Crystal & Symmetry & System & Theory & Remark & Result & expt. \\
\hline
MgSO3 & No. 148 & - & r²SCAN & - & G-modulus 40 GPa; elastic modulus 102 GPa & - \\
CdAlSbSe & R3m & - & G₀W₀@r2SCAN, before the exciton & - & calculated fundamental gap from G0W0 without electron–hole interaction 1.49 eV & - \\
Ir3ScB2 & No. 191 & - & r2SCAN, from the optical spectrum & - & plasma frequency of the conduction electrons 3.96 eV & - \\
Bi2SeS2 & No. 166 & - & phonons at Γ and the response to a field (r2SCAN+D4) & - & AMSET input static dielectric constant ε0 59.8; polar phonon effective energy ħω_eff 26 meV & - \\
Zr4TiN5 & I4/m & - & r²SCAN & - & B0 263 GPa & - \\
MoTi3N4 & No. 221 & - & r2SCAN, from the Fermi surface & - & mean intraband plasma frequency 7.48 eV & - \\
Zn2WO4(SeO3) & P21 & temperature: 300 & HSE & - & lattice thermal conductivity along the most conductive direction at 300 K from the Boltzmann transport equation with HSE06 1.30 W m-1 K-1; κL,avg (300 K, isotopically pure, BTE, HSE06) 0.99 W m-1 K-1; relative weight of the four-phonon channel in the scattering of phonons that carry heat, from HSE06-based Boltzmann transport at 300 K 26.0 %; thermal-conductivity-weighted median phonon mean free path at 300 K from HSE06 BTE calculations 9.3 nm; lattice thermal conductivity κa at 300 K (Boltzmann transport, HSE06 hybrid functional) 1.26 W m-1 K-1; κ_lat along the b axis at 300 K from the phonon Boltzmann equation in HSE06 0.88 W m-1 K-1 & - \\
Hg4MgSe5 (132) surface & No. 82 & - & r2SCAN+rVV10 & - & γ_surf 0.36 J/m2 & - \\
NiAsO3 & No. 1 & - & r2SCAN+U & - & G-modulus 49 GPa; elastic modulus 126 GPa & - \\
Cu2LiSe2 & No. 164 & - & r²SCAN & - & G-modulus 18 GPa; elastic modulus 49 GPa & - \\
Ga2Cu2Te3S & No. 5 & temperature: 300, mass of: Te, mass: 79.0 & Boltzmann equation in r2SCAN, with Te's mass set to 79 & - & wave-like tunneling fraction of the lattice thermal conductivity at 300 K from the Boltzmann transport equation in r2SCAN with the mass of one element altered 1.51 %; four-phonon contribution to the total scattering rate of heat-carrying phonons at 300 K with one element's mass modified (BTE, r2SCAN) 10.5 %; phonon mean free path at 50% cumulative lattice thermal conductivity at 300 K (BTE, r2SCAN, one element's mass changed) 162.3 nm; κph,a (300 K, r2SCAN BTE, modified mass for one atomic species) 6.86 W m-1 K-1; r2SCAN lattice thermal conductivity κ_lat in the b direction at 300 K from the Boltzmann transport equation with one element's mass altered 6.05 W m-1 K-1; phonon thermal conductivity in the c direction at 300 K from the BTE with r2SCAN force constants and one element assigned a different mass 6.16 W m-1 K-1 & - \\
C54 TiSi2 & Fddd & (111) surface & GGA-PBEsol & - & γ_surf 1.89 J/m2 & - \\
Bi3Te2Se2 (100) surface & No. 12 & - & r2SCAN+rVV10 & - & E_vac − EF 3.88 eV & - \\
Mn2SiO4 & No. 122 & - & r²SCAN & - & B0 121 GPa & Mn2SiO4 (olivine, Pnma): bulk modulus = 127.88 GPa (single crystal, 298 K, isothermal, Hill average of single-crystal constants, resonance) \\
GaY3S6 & No. 36 & - & r2SCAN's bands fitted to HSE06's (with spin-orbit coupling) & - & band gap used in the calculation (HSE06 with spin-orbit coupling) 3.09 eV & - \\
In4BiTe3 & No. 139 & - & r²SCAN & - & mass per unit volume 7.21 g/cm³; decomposition energy ΔEd (compound minus competing phases) 67 meV/atom; density of states at the Fermi level 0.35 per eV per atom & - \\
rhombohedral AlLaO3 & No. 167 & gap: HSE06, wavelength: 589, thickness: 500 & r2SCAN with independent particles and HSE06's gap, at 589 nm & - & real part of the refractive index at 589 nm (provided the direct gap exceeds the photon energy) 2.05; Δn at 589 nm (for hν < direct Eg) 0.017 & - \\
monoclinic Al13Fe4 & - & - & r²SCAN & - & formation energy -0.22 eV/atom & - \\
GaInTe3 & No. 9 & - & Boltzmann equation in r2SCAN & - & r2SCAN BTE coherent share of κ_lat at 300 K 3.20 %; lattice thermal conductivity anisotropy ratio κ_max/κ_min at 300 K (BTE, r2SCAN) 1.52; lattice thermal conductivity along the least conductive direction at 300 K (r2SCAN) 1.49 W m-1 K-1; mean relative phonon linewidth at 300 K (BTE, r2SCAN) 1.56 %; average lattice thermal conductivity at 300 K from the Boltzmann transport equation with r2SCAN 1.89 W m-1 K-1 & - \\
CaSr4Ge3 & No. 140 & - & r²SCAN & - & formation energy -0.69 eV/atom & - \\
Pd3Mn2 (110) surface & No. 139 & - & r²SCAN & - & γ_surf 1.67 J/m2 & - \\
AlCuTeS & No. 9 & - & r2SCANh & - & net magnetic moment μ 0.00 μ_B/atom & - \\
AlGaCu2Se2S2 & No. 5 & - & HSE & with a line 97% as strong at 403 cm⁻¹ & position of the strongest IR peak (HSE06) 421 cm⁻¹ & - \\
SnCu2Tl2S4 & No. 72 & - & HSE & - & calculated VBM–CBM gap 0.99 eV & band gap = 1.4 eV (powder) \\